First-principles data

## ordered Sc₀.₅In₀.₅N (space group C2/m, monoclinic), applied [100]–[010] shear of +3.38%
PBEsol results
strain energy per atom: 4.306 meV/atom
shear stress τ: 3.435 GPa

## TiWO5 (space group Amm2), -2.4% biaxial strain in the (001) plane
r2SCAN results
maximum distance from O to its first-shell neighbors: 2.070 Å
lattice strain Δd/d0 of the (001) planes: 2.085 %

## B1 lanthanum nitride, uniaxial strain ∥ [001]: -2.4%
r2SCAN+rVV10 results
strain energy per atom: 6.735 meV/atom
uniaxial stress (tension positive): -4.754 GPa

## MgZnF4 (space group I41/amd), at 5 GPa
PBE results
length of lattice vector a: 4.968 Å
lattice parameter c: 9.934 Å
density ρ: 4.487 g cm⁻³
mean nearest-neighbor separation: 2.143 Å
shortest F–neighbor distance in the first coordination shell: 2.140 Å
maximum distance from F to its first-shell neighbors: 2.525 Å

## ordered MoS₀.₇₅Se₀.₅Te₀.₇₅ (space group Pm, monoclinic)
LDA results
computed energy band gap: 0.56 eV

## half-Heusler LuNiBi
PET-OMat-S (machine-learned potential) results
cell volume per atom: 21.8 A^3/atom

## GdSmIr₂B₈ (space group I4/mmm, tetragonal)
PBE+U results
length of lattice vector a: 7.939 Å
lattice parameter c: 8.582 Å

## Cu₃In₂AlO₆ (space group C2/m, monoclinic), under biaxial strain of +1% in the (001) plane
PBEsol results
cell volume per atom: 12.5 A^3/atom

## ordered InP₀.₅As₀.₂₅Sb₀.₂₅ (space group P-42m, tetragonal)
PBE results
frequency of the lowest Γ-point optical mode (negative values denote imaginary frequencies): 48.73 1/cm

## Cs4TiGeCl12 (space group R-3m), at 2 GPa
PBE results
length of lattice vector a: 7.135 Å
lattice parameter c: 34.92 Å
density ρ: 3.487 g cm⁻³
mean nearest-neighbor separation: 2.615 Å
shortest Cl–neighbor distance in the first coordination shell: 2.329 Å
maximum distance from Cl to its first-shell neighbors: 2.355 Å

## Al4Te2SeS (space group Pm), +1% biaxial strain in the (100) plane
PET-OMat-S (machine-learned potential) results
cell volume per atom: 29.3 A^3/atom

## CSi2 (space group P-3m1)
PBEsol results
density ρ: 2.515 g cm⁻³
mean nearest-neighbor separation: 1.999 Å
length of lattice vector a: 3.491 Å
lattice parameter c: 8.529 Å
average nearest-neighbor distance at the 4-coordinate C site: 2.014 Å

## ordered Mg₀.₂₅Cd₀.₅Zn₀.₂₅S (space group P3m1, trigonal), uniaxial strain ∥ [11-20]: +0.8%
LDA results
hole eff. mass (directional harmonic avg.): 0.448 m₀

## ordered Ge₀.₂₅Si₀.₇₅O₂ (space group Cmmm, orthorhombic), uniaxial strain ∥ [010]: -0.75%
HSE06+D3(BJ) results
computed energy band gap: 5.66 eV

## Cs2SiF6 (space group Fm-3m)
PBE results
cell volume per atom: 20.9 A^3/atom
experimental value: volume = 19.52 Å³/atom (diffraction)

## La₄Pb₃ (space group I-43d, cubic)
PBEsol results
cell volume per atom: 33.2 A^3/atom
experimental value: volume = 33.81 Å³/atom (diffraction)

## AuIn3Sn4 (space group C2/m)
PBEsol results
remark: doubtful: it relaxed to a cell whose proportions differ from the given one's by over 8%
density of states N(E) averaged over approximately EF ± 0.2 eV: 0.480 states/eV per atom

## InGaPAs (space group P3m1)
HSEsol results
computed energy band gap: 1.22 eV

## HfLu (space group P-6m2)
PBEsol results
density of states N(E) averaged over approximately EF ± 0.2 eV: 1.181 states/eV per atom
average electron speed at the Fermi level: 3.056 10⁵ m/s

## Hf₃AlC₂ MAX phase (space group P6₃/mmc, hexagonal)
MACE-MPA-0 (machine-learned potential) results
remark: without LO-TO splitting
highest phonon wavenumber at q = 0 (without LO–TO splitting): 576 1/cm

## Mo₂Ta₂CN₃ (space group P3m1, trigonal)
MACE-MPA-0 (machine-learned potential) results
bulk modulus: 355 GPa

## Ba₂HfTaO₆ (space group P4/mmm, tetragonal), uniaxial strain ∥ [001]: -1.2%
PBE results
remark: doubtful: the k-mesh, or the interpolation on it, may be too coarse
density of states N(E) averaged over approximately EF ± 0.2 eV: 0.197 states/eV per atom

## hafnium silicate (space group Ima2, orthorhombic), uniaxial strain ∥ [100]: +0.5%
PBE results
remark: doubtful
hole eff. mass (directional harmonic avg.): 2.268 m₀

## VTaSi2 (space group Immm)
PBEsol results
density ρ: 8.519 g cm⁻³
mean nearest-neighbor separation: 2.503 Å
length of lattice vector a: 3.342 Å
length of lattice vector b: 4.428 Å
lattice parameter c: 7.587 Å
average nearest-neighbor distance at the 12-coordinate V site: 2.737 Å